HSE06 hybrid DFT gives LiNiBa2 [R3m] a mean atomic volume of 37.7 Å³ per atom.

rSCAN predicts that Pb3ZrSr4O12 [P-1] (remark: doubtful: it includes the strain energy of another functional's geometry) has an E_form of -2.40 eV per atom.

DFT (PBEsol) gives SrZrPt2 [P4/mmm] a bulk modulus of 98 GPa.

GFN1-xTB (tight binding) gives Si2CN4 [Aea2] (+2.4% uniaxial strain along [100]) a mean atomic volume of 14.5 Å³ per atom.

In experiments on HgTe (zinc blende, F-43m), the highest zone-centre phonon is 116 cm⁻¹ (film, 1.5 K, resonant Raman scattering). DFT-LDA predicts that coloradoite (mercury(II) telluride) (biaxial ε_∥ = -3%, (001) plane) (remark: without LO-TO splitting) has a top zone-centre optical mode of 128 1/cm.

MS1 gives Mg5Se2Te3 [R3m] a hole conductivity effective mass (directional harmonic mean) of 0.598 m_0.

HSE06 hybrid DFT gives Ga2B3As3Sb2 [Imm2] (at 16 GPa) a near-Fermi-level density of states (DOS, window half-width ≈ 0.2 eV) of 0.039 states/eV per atom.

r2SCAN meta-GGA predicts that niobium iron antimonide [F-43m] (remark: without LO-TO splitting) has a top zone-centre optical mode of 266 1/cm.

MACE-MPA-0 (machine-learned potential) gives Zn4YAg [P6/mmm] an E_form of -0.27 eV per atom.

r2SCAN meta-GGA gives Ga3Ni4Mn [R-3m] (remark: without LO-TO splitting) a top zone-centre optical mode of 252 1/cm.

HSE06 hybrid DFT gives GaCoMn2 [P4mm] (keeping the Mn2CoAl lattice) (remark: doubtful: it relaxed to a cell whose proportions differ from the given one's by over 8%) a lowest zone-centre optic mode frequency (negative when imaginary) of 133.2 1/cm.

r2SCAN meta-GGA gives ZnCd2MgSe4 [R3m] a unit-cell parameter a of 4.217 Å, a unit cell dimension c of 41.51 Å, a density of 4.912 g cm⁻³ and a mean nearest-neighbour distance of 2.557 Å.

r2SCAN meta-GGA gives GaAlY6Se4 [C2/m] (biaxial ε_∥ = +0.5%, (001) plane) a longest Al bond length in the first coordination shell of 2.967 Å and a (001) out-of-plane strain of -0.463 %.

r2SCAN-L gives RhY2Ge [Amm2] (keeping the Y2AuGe lattice) a near-Fermi-level density of states (DOS, window half-width ≈ 0.2 eV) of 0.809 states/eV per atom and an average Fermi velocity of 2.876 10⁵ m/s.

r2SCAN+D3(BJ)-ATM gives Ag3NaBr3I [Cm] an electron effective mass of 0.29 m_0.

vdW-DF-C09 gives CaMgLaGa [F-43m] an E_form of -0.34 eV per atom.

TPSS gives AlNiPt2Co2 [P4mm] a near-Fermi-level density of states (DOS, window half-width ≈ 0.2 eV) of 0.964 states/eV per atom, a spin polarization P close to the Fermi level of -46.86 % and a maximum local spin moment of 1.903 μ_B.

When SnO2 (tetragonal, P42/mnm) is measured, the formation enthalpy is -580.7 kJ/mol (298 K). PBEsol+D3(BJ) gives fluorite-type SnO2 [Fm-3m] (remark: doubtful: it includes the strain energy of another functional's geometry) an E_form of -1.64 eV per atom.

r2SCAN meta-GGA gives Ba4H4AtCl3 [I4mm] a hole conductivity effective mass (directional harmonic mean) of 0.997 m_0, a maximum zone-centre vibrational frequency of the computational cell of 911.3 1/cm and an alloy formation enthalpy from the P4/nmm parent compounds BaHAt and BaHCl of 43.64 meV per atom.

DFT-LDA gives SnZn2SiAs4 [I-42m] (pressure: 1.5 GPa) a lowest zone-centre optic mode frequency (negative when imaginary) of 61.29 1/cm.

In the lab, As2SSe2 (amorphous) shows an optical gap of 1.62 eV (298 K, photon energy where absorption coefficient is about 8 cm-1, optical transmission). DFT-LDA gives As2SSe2 [R-3m] a computed bandgap of 0.43 eV.

PET-MAD-S 1.6 (machine-learned potential) gives BiSc2Se [R-3m] a stiffness matrix element C44 of 54.31 GPa, a Poisson's ratio (Voigt–Reuss–Hill average) of 0.247, a longitudinal acoustic velocity (polycrystalline average) of 4.135 km/s, a S-wave velocity of the polycrystalline material of 2.397 km/s and a Debye characteristic temperature from elastic data of 276.6 K.

HSE06 hybrid DFT predicts that Al2Ga3BAs6 [P3m1] has a unit-cell parameter a of 3.921 Å, a unit cell dimension c of 19.29 Å, a density of 4.679 g cm⁻³ and a mean nearest-neighbour distance of 2.357 Å.

HSE06 hybrid DFT predicts that Hf6C2O [P-31m] has a computed bandgap of 0.00 eV.